DFT results

compound & space group & case & functional & remark & result & lab value \\
\hline
diamond (C) & - & - & HSEsol & - & calculated smallest direct gap 6.965 eV & smallest direct gap = 7.0 eV (diamond, approximate, optical spectrum threshold) \\
cubic Br3CsPb & Pm-3m, #221 & +3% uniaxial strain along [110], other dimensions held & PBE+D3(BJ) & - & calculated smallest direct gap 1.562 eV & - \\
Co7Ge6Zr4 & Im-3m, #229 & +1.2% biaxial strain in the (111) plane & DFT-PBE & - & lattice constant a 7.927 Å; density 8.090 g/cm³; mean distance to the nearest neighbour 2.523 Å; shortest distance from Co to its first shell of neighbours 2.431 Å; longest distance from Co to its first shell of neighbours 2.532 Å; strain normal to the (111) plane -0.665 % & - \\
BaCaO6PY & F-43m, #216 & - & DFT-PBE & - & formation energy -2.7 eV/atom & - \\
ordered Sn0.5Ge0.5N & R-3m, #166 & - & DFT-PBE & - & density of states within about 0.2 eV of the Fermi level 0.282 states/eV per atom; mean Fermi velocity 5.004 10⁵ m/s; elastic constant C11 214.1 GPa; elastic constant C12 91.53 GPa; elastic constant C13 75.40 GPa; elastic constant C33 239.2 GPa & - \\
SiGeO4 & I41md & - & rigid-ion Morse (force field) & - & lowest optical phonon at the zone centre (negative if imaginary) 186.3 cm⁻¹ & - \\
NbRu11 & R32, #155 & - & DFT-PBE & - & volume 14 Å³/atom & - \\
ordered W0.25Mo0.75Te2 & Pmm2, #25 & -1.6% biaxial strain in the (010) plane & DFT (LDA) & - & calculated smallest direct gap 0.729 eV & - \\
La2NiO6Ti & Fm-3m, #225 & - & DFT-r2SCAN & - & density 6.709 g/cm³; mean distance to the nearest neighbour 2.096 Å; lattice constant a 7.806 Å; mean distance from the Ti site to its 6 nearest neighbours 1.923 Å & - \\
NbS7SeW3 & P3m1, #156 & - & optB88-vdW & - & density of states within about 0.4 eV of the Fermi level 0.194 states/eV per atom & - \\
CH & P-3m1 & - & r2SCAN+rVV10 & - & density 1.712 g/cm³; mean distance to the nearest neighbour 1.107 Å; lattice constant a 2.526 Å; lattice constant c 4.569 Å; mean distance from the C site to its first shell of neighbours 1.107 Å & - \\
stishovite (O2Si) & P42/mnm, #136 & - & DFT-PBE & doubtful: it includes the strain energy of another functional's geometry & formation energy -2.6 eV/atom & formation enthalpy = -874.4 kJ/mol (stishovite, 298 K) \\
Pd3Ni3GeSi2 & P-6 & +0.5% biaxial strain in the (0001) plane & SCAN & - & density of states within about 0.2 eV of the Fermi level 0.252 states/eV per atom & - \\
LiNRu & P63mc, #186 & +2.4% biaxial strain in the (0001) plane & DFT-PBEsol & without LO-TO splitting & highest zone-center phonon frequency 610 cm-1 & - \\
Al3Ga2InP6 & Pm, #6 & - & HSE06@PBE & - & calculated smallest direct gap 2.240 eV & - \\
ordered Sn0.25Si0.75O2 & C2, #5 & - & DFT-PBEsol & - & formation energy -2.5 eV/atom & - \\
BaMnNbSb2 & I-4m2, #119 & - & SevenNet-0 (machine-learned potential) & without LO-TO splitting & highest zone-center phonon frequency 152 cm-1 & - \\
CoCu5Ni4 & P-6m2, #187 & - & DFT-PBEsol & doubtful & formation energy 0.1 eV/atom & - \\
ordered Ba0.5Sr0.5Zr0.5Ti0.5O3 & P42/m, #84 & - & B3LYP & - & calculated band gap 4.3 eV & - \\
HfNTi & Cmmm, #65 & +3.6% uniaxial strain along [001], other dimensions held & PET-OMat-S (machine-learned potential) & - & energy relative to the unstrained cell 21.28 meV/atom; uniaxial stress, positive in tension 12.85 GPa & - \\
MnSe & I-4m2, #119 & -1.2% biaxial strain in the (110) plane & WC & - & volume 23 Å³/atom & unstrained MnSe (P63mc): volume = 24.70 Å³/atom (diffraction) \\
PdSi2Ti & P21/m, #11 & +1.2% biaxial strain in the (100) plane & PET-OMAD-S (machine-learned potential) & - & volume 15 Å³/atom & - \\
AlCoRuTa & P4mm, #99 & - & PET-OMat-S (machine-learned potential) & - & shear modulus (Hill average) 83.02 GPa; Young's modulus (Hill average) 218.8 GPa; elastic constant C11 286.1 GPa; elastic constant C12 164.8 GPa; elastic constant C13 148.3 GPa; elastic constant C33 301.8 GPa & - \\
BiCr4LiO8 & I-4m2, #119 & - & DFT-PBEsol & - & volume 11 Å³/atom & - \\
β-N4Si3 & P63/m, #176 & started as P63/m & PET-MAD-S 1.6+D3(BJ) (machine-learned potential) & - & volume 10 Å³/atom & volume = 10.42 Å³/atom (diffraction) \\
KLaO2 & R-3m, #166 & +3.6% biaxial strain in the (10-10) plane & DFT-PBEsol & - & mean electron effective mass 0.82 m_e & - \\
1T-NbTe2 & P-3m1, #164 & +3% biaxial strain in the (0001) plane, other dimensions held & PBE+D3(BJ) & - & density of states within about 0.2 eV of the Fermi level 0.694 states/eV per atom; mean Fermi velocity 4.165 10⁵ m/s; energy relative to the unstrained cell 19.34 meV/atom; mean in-plane stress, positive in tension 3.796 GPa & - \\
AgAs2Sn2 & R-3m, #166 & - & DFT-PBEsol & - & volume 23 Å³/atom & - \\
ScInGa2O6 & P3m1 & +1% biaxial strain in the (0001) plane, other dimensions held & DFT-PBEsol & - & mean distance to the nearest neighbour 2.027 Å; shortest distance from Sc to its first shell of neighbours 1.933 Å; longest distance from Sc to its first shell of neighbours 2.141 Å & - \\
ordered Ge0.375Si0.625 & Pmm2, #25 & +3% biaxial strain in the (001) plane & DFT-PBEsol & doubtful & energy relative to the unstrained cell 16.60 meV/atom & - \\
BrCs3I2 & C2/m, #12 & +3% biaxial strain in the (010) plane, other dimensions held & DFT-PBEsol & - & calculated band gap 3.6 eV & - \\
GeSi6Sn5 & Cm, #8 & - & DFT (LDA) & - & volume 27 Å³/atom & - \\